First-principles data

B9 C2 N9 (space group P3m1, no. 156) by r²SCAN => formation energy -1.1 eV/atom
RaAg2SiSe4 (space group I222) by HSE06 => calculated E_gap 1.3 eV
As2 B1 Rb3 (space group C2/c, no. 15) by r2SCAN+rVV10 => formation energy -0.5 eV/atom
N4 Si2 W1 (space group P6₃/mmc, no. 194) by GGA-PBE => formation energy -0.9 eV/atom
AgTiNbS4 (space group Imma) by a learned potential, which relaxed it where DFT didn't => MLIP-relaxed volume 19.47 Å3/atom, formation energy from geometry optimization with a machine learning interatomic potential alone -0.999 eV/atom, distance to the convex hull for the structure optimised solely with a machine-learnt potential 120 meV atom⁻¹
H6 La1 Li1 Rb2 (space group Fm3̄m, no. 225), spin polarization neglected by r²SCAN => formation energy -0.3 eV/atom
Fe1 O8 Rb1 Se2 (space group P321, no. 150) by r2SCAN+U => calculated Eg^dir 2.53 eV
AlVBO4 (space group Cmcm) by r2SCAN+U => maximum local magnetic moment 2.18 μB, Js 0.00 T, FM stabilisation energy against the most favourable competing order -266 meV per magnetic atom
LuHfHO3 (space group P21) by HSE06 => calculated Eg^dir 5.23 eV
Hg1 I3 Pd1 (space group P1̄, no. 2) by HSE06 => calculated E_gap 1.1 eV
Cr1 F3 Na1 (space group Pnma, no. 62) by r2SCAN+U => magnetic moment per atom 0.0 μ_B/atom
LaNi2Zn (space group Pnma) by GGA-PBE => V/N 18 Å3/atom
Ba1 Ge2 (space group P3̄m1, no. 164) by r²SCAN => V/N 28 Å3/atom [measured: Ba1 Ge2 (I41/amd): volume = 27.93 Å³/atom (diffraction)]
Mn5 S6 (space group C2/m, no. 12) by r²SCAN => formation energy -0.9 eV/atom
Be1 Ni1 Pt6 (space group Fm3̄m, no. 225) by r²SCAN => V/N 14 Å3/atom
H2 K1 N3 (space group Cmme, no. 67) by r²SCAN => magnetic moment per atom 0.0 μ_B/atom
P2 S6 Zn2 (space group C2/m, no. 12) by GGA-PBEsol => V/N 20 Å3/atom
Cr2 O6 V1 (space group P4₂/mnm, no. 136) by r2SCAN+U => maximum local magnetic moment 2.09 μB, Js 0.67 T, absolute spin polarisation at the Fermi level 100 %, FM stabilisation energy against the most favourable competing order 41 meV per magnetic atom
CaGeB3 (space group Cmmm) by GGA-PBE => formation energy -0.3 eV/atom
Cl4 Mo1 (space group P3̄1m, no. 162) by r2SCAN+U+rVV10 => calculated E_gap 1.0 eV
Ag2 Ba1 O2 (space group I4₁/amd, no. 141) by GGA-PBEsol => density 7.10 g/cc
Ba1 N4 P1 Ta1 (space group I4̄, no. 82) by r²SCAN => V/N 18 Å3/atom
La5 S8 Tl1 (space group I4̄, no. 82) by HSE06 => calculated E_gap 2.1 eV
Be1 Co2 Fe1 (space group Fm3̄m, no. 225) by r²SCAN => shear elastic modulus 90 GPa, tensile modulus 235 GPa
Cr1 F5 Mn1 (space group C2/c, no. 15) by HSE06 => calculated E_gap 4.1 eV
Dy1 S3 Sc1 (space group R32, no. 155) by r²SCAN => formation energy -2.3 eV/atom
Br1 S2 Tl5 (space group P3m1, no. 156) by r2SCAN+rVV10 => magnetic moment per atom 0.0 μ_B/atom
Rb2NaCuCl6 (space group P-3m1) by r2SCAN+rVV10 => calculated Eg^dir 0.86 eV
Ag2 F4 Mg1 (space group Cmmm, no. 65) by HSE06 => calculated Eg^dir 3.28 eV, density 4.58 g/cc, energy above the lowest-energy combination of other phases 32 meV atom⁻¹
Sr3Ga2As4 (space group C2/c) by HSE06 => calculated Eg^dir 1.46 eV
BaHfN2 (space group P4/nmm) by r²SCAN => density 7.97 g/cc, energy above the lowest-energy combination of other phases -115 meV atom⁻¹, E_coh 6.07 eV/atom
Fe2 H3 K1 Mo2 O10 (space group C2/m, no. 12) by r2SCAN+U => maximum local magnetic moment 3.44 μB, Js 0.00 T, FM stabilisation energy against the most favourable competing order -8 meV per magnetic atom